First-principles data

At the GFN1-xTB (tight binding) level, B1 InN (+1.5% equibiaxial strain in (001), other strain components zero) (remark: without LO-TO splitting) shows an ω_max(Γ) of 266 1/cm. In experiments on InN (F-43m), the highest zone-centre phonon is 457 cm⁻¹ (film, Raman scattering). According to PBE+D3(BJ), BaSnF₄ (P4/nmm, #129) (+2% uniaxial deformation along [110]) (remark: without LO-TO splitting) has an ω_max(Γ) of 442 1/cm. Measurements on BaSnF4 (P4/nmm) find a highest zone-centre phonon of 467 cm⁻¹ (powder, Raman at ambient pressure). At the r²SCAN level, RbBiF₄ (R3̄m, #166) (remark: without LO-TO splitting) shows an ω_max(Γ) of 430 1/cm. At the MACE-MPA-0 (machine-learned potential) level, HgSnCO (R3m, #160) (remark: without LO-TO splitting) shows an ω_max(Γ) of 559 1/cm.